DFT (PBEsol) predicts that Ga3Al5As8 in Pmm2, orthorhombic has a calculated minimum vertical band gap of 1.034 eV. HSE06 hybrid DFT gives α-Mg2C3 ((001) in-plane biaxial strain of -2%) a calculated minimum vertical band gap of 3.827 eV, a hole effective mass mh* harmonically averaged over directions of 1.205 mₑ, an elastic strain energy of 6.554 meV/atom and an average in-plane stress (tensile positive) of -4.104 GPa. DD-r2SCANH gives TaYO4 in Cmc21, orthorhombic a calculated minimum vertical band gap of 5.995 eV. Experimentally, TaYO4 (C2/c) has a band gap of 5.0 eV (transmittance). M08-SO gives Mg2CdZnTe4 in I-42m (+2% biaxial strain in the (001) plane) a calculated minimum vertical band gap of 3.451 eV.